Simulation summary

r²SCAN+D3(BJ) gives SiBr₃ (space group R3̄, rhombohedral) (in the unit cell of SiI₃) a computed band-gap energy of 4.6 eV. HSE06 predicts that Cu2InGaTe4 (space group Amm2) has a computed band-gap energy of 0.5 eV. In experiments on Cu2InGaTe4 (alloy, I-42d), the band gap is 1.27 eV (film, optical absorption). LDA gives InAl₃BAs₅ (space group R3m, rhombohedral) a computed band-gap energy of 0.0 eV. TPSS gives Zr2CoNi (space group Amm2) (-3% uniaxial strain along [001], other dimensions held) a computed band-gap energy of 0.0 eV.